Computed values

[DFT-HSE06] ZnBe3Se4 [P-43m]: E_form = -0.89 eV/atom
[DFT-HSE06] ordered Mg0.5Cd0.5S [Pmc21]: E_form = -1.18 eV/atom
[DFT-r2SCAN] LiMgB4 [P6/mmm]: E_form = -0.10 eV/atom
[DFT-r2SCAN] Na2MgNbS2F3 [P-6m2]: E_form = -2.52 eV/atom
[DFT-r2SCAN] ordered Zr0.25Ti0.75C [R-3m]: E_form = -0.93 eV/atom
[r2SCAN+rVV10] Mo3Sb [Pm-3n]: E_form = 0.08 eV/atom
[r2SCAN+U] Zn2W3O8 [P63mc]: E_form = -1.88 eV/atom
[r2SCAN+rVV10] BeSeO4 [I-4]: E_form = -1.47 eV/atom [expt.: BeSeO4 (phase not stated): formation enthalpy -892.4 kJ/mol (298 K)]
[DFT-r2SCAN] ReAl2Si [P42/mnm]: E_form = -0.23 eV/atom
[r2SCAN+rVV10] Cu5GaTe4 [I-42m]: E_form = -0.01 eV/atom
[DFT-r2SCAN] Sc12Ti5N18 [P-1]: E_form = -2.05 eV/atom
[DFT-r2SCAN] CoGe [P63/mcm]: E_form = -0.07 eV/atom
[DFT-r2SCAN] Be10O7N2 [R3m]: E_form = -2.48 eV/atom
[r2SCAN+rVV10] Pt4Ge3Bi2Te3 [R3]: E_form = -0.38 eV/atom
[r2SCANh] Zn4ZrMo6N12 [P312]: E_form = -0.59 eV/atom
[r2SCAN+rVV10] BeSnN2 [I-42d]: E_form = -0.50 eV/atom
[r2SCAN+rVV10] MoO3 [Ama2]: E_form = -2.06 eV/atom [expt.: MoO3 (Pnma): formation enthalpy -745.3 kJ/mol (298 K, Kubaschewski thermochemical tables)]
[DFT-r2SCAN] Sc2S3 [P63/m]: E_form = -2.13 eV/atom [expt.: Sc2S3 (Fddd): formation enthalpy -1171.5 kJ/mol (298 K)]
[r2SCAN+rVV10] CsCl-type LuCu: E_form = -0.28 eV/atom
[DFT-r2SCAN] Nb9AuIn [I4mm]: E_form = -0.04 eV/atom
[r2SCAN+rVV10] Si2As11 [P2/m]: E_form = -0.03 eV/atom
[DFT-r2SCAN] Be2Al [Fd-3m]: E_form = 0.07 eV/atom
[r2SCAN+U] Cu2Ta3NbO11 [P21]: E_form = -2.67 eV/atom
[r2SCAN0] CsYHf2O6 [P-31m]: E_form = -3.45 eV/atom